Computed values

Q: What does DFT-PBE give for PdNiGeSi (Pm)?
A: The E_f is -0.43 eV per atom.

Task: estimate the MACE-MPA-0+D3(BJ) (machine-learned potential) result for CsRbMnHgF6 (No. 129) (remark: doubtful: it relaxed to a cell whose proportions differ from the given one's by over 8%).
Answer: highest Gamma-point phonon wavenumber of the calculated cell 574.9 cm⁻¹ and configurational energy (F-43m ordering taken as zero) 104.2 meV atom⁻¹

Q: What does MACE-MPA-0 (machine-learned potential) give for Ru4NiSi10 (No. 87)?
A: The VRH shear modulus G is 56.72 GPa, the aggregate Young's modulus Y (VRH) is 153.4 GPa, the C11 is 229.8 GPa, the C12 is 129.2 GPa, the C13 is 146.9 GPa and the C33 is 258.4 GPa.

Task: estimate the DFT (LDA) result for RbBr (Pm-3m) (+2% biaxial strain in the (001) plane).
Answer: static dielectric constant ε_0 7.4
Experiment gives unstrained RbBr (Fm-3m) a static permittivity of 4.7 (bulk).

Q: What does rev-vdW-DF2 give for PtWSe4 (P3m1)?
A: The atomic volume is 21.6 Å³/atom.

Task: estimate the DFT (r2SCAN) result for WSe3 (P-421m).
Answer: D_calc 4.456 g/cm³, mean nearest-neighbor separation 2.294 angstrom, lattice parameter a 12.62 angstrom, cell parameter along the c axis 3.936 angstrom and avg. 1NN shell distance (Se site) 2.841 angstrom

Q: What does SevenNet-0 (machine-learned potential) give for MgZnSiO4 (No. 74)?
A: The atomic volume is 9.9 Å³/atom.

Q: What does PBE0 give for B1 SrTe (biaxially strained by -3.6% in the (111) plane)?
A: The computed minimum vertical band gap is 3.632 eV.
In the lab, unstrained SrTe (Fm-3m) shows a smallest direct gap of 3.6 eV (optical spectroscopy).

Q: What does DFT (LDA) give for a sheet of VSnS4 (+0.75% biaxial strain in its plane)?
A: The WF is 6.07 eV.

Task: estimate the DFT (r2SCAN) result for LuTaO4 (P-4m2) (remark: doubtful: it includes the strain energy of another functional's geometry).
Answer: E_f -3.44 eV per atom

Q: What does DFT-PBE give for Sn2SSe (No. 166) (same cell size and shape as Pb2SSe)?
A: The C44 is 32.45 GPa, the isotropic Poisson ratio (VRH) is 0.212, the polycrystalline longitudinal sound velocity is 3.756 km/s, the transverse sound velocity v_t of the polycrystalline aggregate is 2.272 km/s and the elastic-constant Debye temperature T_D is 244.2 K.

Q: What does MACE-MPA-0 (machine-learned potential) give for HfZr2SiO8 (Pmmm)?
A: The bulk modulus K is 209 GPa.